Simulation summary

| compound | space group | system | method | remark | result | expt. |
|---|---|---|---|---|---|---|
| tetragonal Ti8ON4 | No. 115 | - | DFT-r2SCAN | - | crystal density 5.05 g/cm³; formation energy ΔE_cp relative to the most competing phases 53 meV/atom; energy of cohesion 6.27 eV/atom; DOS at E_F 0.60 per eV per atom | - |
| melilite-type Ba2MgSi2O7(201) | - | - | DFT-r2SCAN | - | surface energy σ 1.05 J m⁻² | - |
| hexagonal Y3Co8Sn4 | No. 186 | - | DFT-r2SCAN | the magnetic order is undecided | net spin moment 0.00 μ_B/atom | saturation moment per atom = 0.1693 μB (polycrystal, 2 K, isothermal magnetisation) |
| rhombohedral Sc3GeTe2(01-12) | No. 166 | - | DFT-r2SCAN | - | surface energy σ 0.80 J m⁻² | - |
| tetragonal TiNi6Zn | No. 123 | - | r2SCAN, harmonic | - | max. phonon freq. (r2SCAN) 298 cm-1; ω_min at cell-doubling q-points (r2SCAN, negative if imaginary) 81 cm-1; ratio of the frequencies just above and just below the lowest phonon gap in r2SCAN (1 for a gapless spectrum) 1; harmonic ρc_v(298 K) from r2SCAN 3.402 MJ/(m³·K) | - |
| monoclinic KLiZnO2 | No. 12 | - | DFT-HSE06 | - | calculated band gap E_g 3.90 eV | - |
| monoclinic Cu2HgSnTe3S | No. 8 | - | r2SCAN+rVV10 | - | net spin moment 0.00 μ_B/atom | - |
| triclinic Y4Zr3O12 | No. 2 | - | DFT-r2SCAN | - | formation enthalpy -3.84 eV/atom | - |
| tetragonal ZrSiSe | No. 129 | - | DFT-r2SCAN | - | net spin moment 0.00 μ_B/atom | - |
| triclinic Y9U5O28(02-1) | No. 2 | - | DFT-r2SCAN | - | ionization potential (IP) 4.84 eV | - |
| tetragonal Mg2HgZn2Se5 | No. 119 | temperature: 300, mass of: Hg, mass: 112.4 | Boltzmann equation in r2SCAN, with Hg's mass set to 112.4 | - | r2SCAN Boltzmann-transport lattice thermal conductivity κ_lat at room temperature, averaged over x, y and z, with the mass of one element artificially changed 2.66 W m-1 K-1; lattice thermal conductivity along the most conductive direction at room temperature (BTE, r2SCAN, atomic mass of one element changed) 3.39 W m-1 K-1; r2SCAN BTE phonon thermal conductivity κ_ph in the direction of poorest heat conduction at room temperature, with one element assigned a different mass 1.20 W m-1 K-1; ratio of maximum to minimum directional lattice thermal conductivity at room temperature from the Boltzmann transport equation with r2SCAN and an altered atomic mass for one element 2.82; r2SCAN BTE isotope-pure κ_ph at room temperature, averaged over directions, with one element assigned a different mass 2.75 W m-1 K-1; average frequency-normalised phonon broadening at room temperature from Boltzmann transport in r2SCAN with a modified mass for one element 2.80 % | - |
| GaTi8N4 | I4/m | (310) surface | DFT-r2SCAN | - | vacuum work function 3.78 eV | - |
| trigonal SrBi2O6 | No. 162 | - | DFT-HSE06 | - | HSE06 minimum same-k energy spacing from the lowest conduction band to the next near the conduction band minimum (up to 5 eV) 2.43 eV | - |
| Cu7In | Fm-3m | - | DFT-r2SCAN | - | formation enthalpy 0.04 eV/atom | - |
| trigonal DySnSbO6(10-11) | No. 149 | - | DFT-r2SCAN | - | surface energy σ 1.23 J m⁻² | - |
| LaCo2Ge2 | I4/mmm | - | DFT-r2SCAN | - | K_0 105 GPa | - |
| Sr2LaSbO6 | P21/c | - | DFT-r2SCAN | - | max. principal κ_L (300 K, BTE, r2SCAN) 2.53 W m-1 K-1 | - |
| trigonal CsScW2O8(0001) | No. 164 | - | DFT-r2SCAN | may be polar | surface energy σ 0.75 J m⁻² | - |
| LaBe13 | Fm-3c | - | DFT-r2SCAN | - | net spin moment 0.00 μ_B/atom | - |
| trigonal Sr2MgH6 | No. 147 | temperature: 300 | Boltzmann equation in r2SCAN+rVV10 | - | mean κ_lat at room temperature obtained by solving the phonon Boltzmann equation with r2SCAN force constants 6.02 W m-1 K-1; vdW-corrected r2SCAN phonon thermal conductivity κ_ph in the direction of poorest heat conduction at room temperature 5.02 W m-1 K-1; κ_lat anisotropy (most conductive over least conductive direction) at room temperature in r2SCAN with a dispersion correction 1.6; average frequency-normalised phonon broadening at room temperature from r2SCAN including dispersion interactions 3.4 %; Wigner coherence term as a fraction of the total lattice thermal conductivity at room temperature (r2SCAN, Boltzmann transport) 4.78 % | - |
| orthorhombic SrSeO4 | No. 60 | - | DFT-r2SCAN | - | crystal density 4.58 g/cm³; formation energy ΔE_cp relative to the most competing phases 231 meV/atom; energy of cohesion 4.22 eV/atom | SrSeO4 (orthorhombic): density = 4.25 g/cm³ (298 K) |
| hexagonal Ho10In3Bi3 | No. 189 | - | r2SCAN+rVV10 | - | atomic volume 28.0 Å³ per atom | - |
| tetragonal Cu5MgO8 | No. 119 | - | r2SCAN+U | - | maximum local magnetic moment 0.99 μB; volume magnetization μ_0M 0.00 T | - |
| orthorhombic BaHg2O3 | No. 71 | - | DFT-r2SCAN | - | K_0 95 GPa | - |